* osmium ditelluride (OsTe2) (Pa-3, no. 205): DFT (r2SCAN) volume per atom 22.3 Å³/atom; vs experiment: volume = 21.81 Å³/atom (diffraction)